| Crystal | Space group | Case | measured | Method | Remark | Spin polarisation in the vicinity of the Fermi level [%] | Largest local magnetic moment (spin contribution) [μB] |
|---|---|---|---|---|---|---|---|
| MnV2O4 | I41/amd | - | MnV2O4 (Fd-3m): ordered moment 4.2 μB (for Mn, roughly, at 5 K, by neutron diffraction, on a powder) | r2SCAN-L | not the ground state | 94.80 | 4.397 |
| orthorhombic Ni$_{3}$PtCo$_{2}$(0 1 0) surface | Amm2 | film thickness 6.4 Å | - | DFT-r2SCAN | - | -71.49 | 2.204 |